We ran hybrid DFT (HSE06) on Na2MnSnO4 (P2/m) (spins alternating (001) planes) and found that its net magnetization is 0.0 μB per atom. We ran LDA (VWN) on Cu2RhCo4Ni (P4/mmm) (on the lattice of Ir2RhCo4Ni) and found that its net magnetization is 1.0 μB per atom. We ran DFT-PBEsol on CrIr2Ge (Fm-3m) and found that its net magnetization is 1.0 μB per atom. When MnAu4Mg3 (I4/mmm) (+2.25% biaxial strain in the (001) plane) is calculated with DFT-PBEsol, the net magnetization is 0.5 μB per atom. We ran DFT-PBEsol on Cu3Mo (Pm-3n) and found that its net magnetization is 0.7 μB per atom. When FeO6Pb2Zn (R3) (on the lattice of FeZnSn2O6) is calculated with DFT (r2SCAN), the net magnetization is 0.4 μB per atom. When beta-O (R-3m) (-1% biaxial strain in the (0001) plane) is calculated with rVV10, the net magnetization is 1.0 μB per atom. When Mn4Co3Pt (P4/mmm) (on the lattice of Mn4Co3Ni) is calculated with hybrid DFT (HSE06) (remark: doubtful: the cells may be in different spin or electronic states, so their differences needn't come from the stated change), the net magnetization is 2.2 μB per atom. When Ag2MnS4Si (I-42m) (spins up-up-down) is calculated with DFT (LDA), the net magnetization is 0.2 μB per atom. We ran LAK on BiCa2FeO6 (C2/m) (remark: not the ground state) and found that its net magnetization is 0.5 μB per atom. When F2MnS6 (C2/m) (spins alternating (001) planes) is calculated with DD-r²SCANH, the net magnetization is 0.0 μB per atom. When Cr13Sn3 (Pm-3m) is calculated with OFR2 (remark: doubtful), the net magnetization is 0.4 μB per atom. We ran HSE12s on AuMnSe4 (P2/m) (spins parallel) and found that its net magnetization is 0.7 μB per atom. When CoCuNi8Sn2 (P3m1) is calculated with mBEEF, the net magnetization is 0.4 μB per atom. We ran DFT-PBEsol on Co2CuIn2 (I4/mmm) (-2.4% uniaxial strain along [100]) and found that its net magnetization is 0.6 μB per atom. We ran hybrid DFT (HSE06) on BaFeO6Rh (P312) (at 1.5 GPa) (remark: doubtful) and found that its net magnetization is 0.1 μB per atom. We ran r²SCAN+rVV10 on Mo2Se8TaV (P3m1) (+0.75% uniaxial strain along [11-20]) and found that its net magnetization is 0.1 μB per atom. When Cr2PtRh (Cmmm) (on the lattice of V2RhPt) is calculated with rev-vdW-DF2, the net magnetization is 0.3 μB per atom. When CrMn3Nb4 (P4/mmm) is calculated with DFT (r2SCAN), the net magnetization is 0.4 μB per atom. When F6FeGaIn (C2) (spins up-up-down-down) is calculated with DFT-PBEsol, the net magnetization is 0.0 μB per atom. When full-Heusler Co2MnSi (-1.2% biaxial strain in the (001) plane) is calculated with DFT (LDA), the net magnetization is 1.2 μB per atom. Experiment gives unstrained Co2MnSi (L2_1 full Heusler, Fm-3m) a saturation moment per atom of 1.268 μB (4 K, neutron diffraction). We ran PBEsol+SOC on NiPt2 (Cmcm) and found that its net magnetization is 0.3 μB per atom. We ran DFT (r2SCAN) on Co5Ge3 (Cmmm) (+2.4% biaxial strain in the (010) plane, other dimensions held) and found that its net magnetization is 0.3 μB per atom. When KNp2Se6 (Immm) is calculated with DFT-PBEsol, the net magnetization is 0.7 μB per atom.